Computed values

In experiments on Mn3Pt (Pm-3m), the ordered moment is 3 μB (Cu3Au type, for Mn, 77 K, atomically ordered). According to LAK, Mn3Pt intermetallic in Pm-3m, no. 221 (remark: not the ground state) has a DOS within ~0.2 eV of E_F of 0.697 states/eV per atom, an average electron speed at the Fermi level of 3.349 10⁵ m/s, a DOS spin polarization near E_F of -68.25 % and a largest single-site spin moment (m_max) of 4.051 Bohr magnetons. At the rev-vdW-DF2 level, Fe2ZrSi2 (iron zirconium silicide) in I4/mmm, no. 139 ((001)-plane biaxial strain: +2.4%) shows a DOS within ~0.2 eV of E_F of 0.547 states/eV per atom and an average of the two in-plane principal stresses (tension taken as positive) of 6.593 GPa. At the PBEsol level, AuAg3In in R3m (+3% biaxial strain in the (0001) plane) shows a DOS within ~0.2 eV of E_F of 0.317 states/eV per atom and an average of the two in-plane principal stresses (tension taken as positive) of 3.721 GPa. According to PBEsol, rock salt zinc monosulfide has a DOS within ~0.2 eV of E_F of 0.245 states/eV per atom, an average electron speed at the Fermi level of 3.658 10⁵ m/s and a relative energy E_rel vs. the R3m (form 1) polymorph of 269.4 meV atom⁻¹. At the rSCAN level, Co2HfSi2 (cobalt hafnium silicide) in I4/mmm, no. 139 ((001)-plane biaxial strain: -3%) shows a DOS within ~0.2 eV of E_F of 0.405 states/eV per atom. According to PBE, CaOsO3 (calcium osmium oxide) in I4/mcm, no. 140 (+1.5% axial strain in the [110] direction) has a DOS within ~0.2 eV of E_F of 0.538 states/eV per atom, a strain energy E_s of 1.302 meV atom⁻¹ and a uniaxial stress (tension positive) of 2.659 GPa. According to PW91, CoPdPt2Ge2Si2 in I4mm (+1.5% biaxial strain in the (001) plane) has a DOS within ~0.2 eV of E_F of 0.220 states/eV per atom. According to rev-vdW-DF2, ZrWSn2S4 in P-6m2 (+1.5% biaxial strain in the (0001) plane) has a DOS within ~0.2 eV of E_F of 0.345 states/eV per atom, a strain energy E_s of 4.999 meV atom⁻¹ and an average of the two in-plane principal stresses (tension taken as positive) of 2.493 GPa. At the r²SCAN level, NbWC2 (niobium tungsten carbide) in Pmm2, no. 25 shows a DOS within ~0.2 eV of E_F of 0.594 states/eV per atom and an average electron speed at the Fermi level of 3.758 10⁵ m/s. According to r2SCAN+rVV10, hexagonal close-packed elemental magnesium has a DOS within ~0.2 eV of E_F of 0.333 states/eV per atom and an average electron speed at the Fermi level of 10.12 10⁵ m/s. According to r2SCAN+rVV10, InB3N2As2 in P3m1, no. 156 has a DOS within ~0.2 eV of E_F of 0.109 states/eV per atom. Measurements on CoPt (CuAuI type, P4/mmm) find an ordered moment of 1.6 μB (for Co, ordered). At the r²SCAN level, CoPt intermetallic in P63/mmc, no. 194 shows a DOS within ~0.2 eV of E_F of 0.906 states/eV per atom, an average electron speed at the Fermi level of 4.053 10⁵ m/s, a DOS spin polarization near E_F of -65.70 % and a largest single-site spin moment (m_max) of 2.079 Bohr magnetons. At the PBE+D2 level, D022 VNi3 shows a DOS within ~0.2 eV of E_F of 0.654 states/eV per atom and an average electron speed at the Fermi level of 2.757 10⁵ m/s. According to PW91, WCrB8 (tungsten chromium boride) in C2/m, no. 12 ((010)-plane biaxial strain: +2.4%) has a DOS within ~0.2 eV of E_F of 0.108 states/eV per atom. According to r2SCAN+D3(BJ), bismuth disulfide in P63/mmc, no. 194 has a DOS within ~0.2 eV of E_F of 0.837 states/eV per atom and an E − E(C2/m) of 431.8 meV atom⁻¹. According to PBEsol, Fe2CoPdNi4 in Pmmm (-2.25% uniaxial strain along [010], other dimensions held) has a DOS within ~0.2 eV of E_F of 0.690 states/eV per atom, a DOS spin polarization near E_F of -57.38 %, a largest single-site spin moment (m_max) of 2.814 Bohr magnetons, a strain energy E_s of 5.962 meV atom⁻¹ and a uniaxial stress (tension positive) of -7.776 GPa. When GeSe2 (amorphous) is measured, the shear modulus is 11 GPa and the Young's modulus is 27.5 GPa. At the LDA level, germanium(IV) selenide in P-3m1, no. 164 shows a DOS within ~0.2 eV of E_F of 0.314 states/eV per atom, an average electron speed at the Fermi level of 3.658 10⁵ m/s, a shear modulus (VRH average) of 16.74 GPa, an aggregate Young's modulus Y (VRH) of 44.29 GPa, an elastic tensor component C11 of 113.1 GPa and an elastic tensor component C12 of 42.21 GPa. According to PW91, B27 titanium monosilicide (P = 6 GPa) has a DOS within ~0.2 eV of E_F of 0.297 states/eV per atom. At the PBEsol level, FeCoB2 (iron cobalt boride) in Pmn21, no. 31 ((010)-plane biaxial strain: -0.75%) shows a DOS within ~0.2 eV of E_F of 0.615 states/eV per atom, a DOS spin polarization near E_F of -66.27 %, a largest single-site spin moment (m_max) of 1.126 Bohr magnetons, a strain energy E_s of 1.164 meV atom⁻¹ and an average of the two in-plane principal stresses (tension taken as positive) of -3.373 GPa. According to PBEsol, Si2C3 in Imma, no. 74 (P = 3 GPa) (remark: doubtful: the k-mesh, or the interpolation on it, may be too coarse) has a DOS within ~0.2 eV of E_F of 0.239 states/eV per atom. According to PBE, CoPt2Si6 in P-3m1 has a DOS within ~0.2 eV of E_F of 0.179 states/eV per atom. When unstrained Sr2Fe2OS2F2 (I4/mmm) is measured, the ordered moment is 3.3 μB (for Fe, 12 K, neutron powder diffraction). According to PBE, Sr2Fe2OS2F2 in I4/mmm, no. 139 (-1% axial strain in the [100] direction) has a DOS within ~0.2 eV of E_F of 0.412 states/eV per atom, a largest single-site spin moment (m_max) of 3.395 Bohr magnetons, a strain energy E_s of 0.588 meV atom⁻¹ and a uniaxial stress (tension positive) of -1.012 GPa. According to PBEsol, Mn2Rh3Au3 in P-4m2 has a DOS within ~0.2 eV of E_F of 1.012 states/eV per atom, a DOS spin polarization near E_F of 34.60 % and a largest single-site spin moment (m_max) of 3.792 Bohr magnetons. At the WC level, TiNi4Al intermetallic in F-43m, no. 216 shows a DOS within ~0.2 eV of E_F of 0.873 states/eV per atom.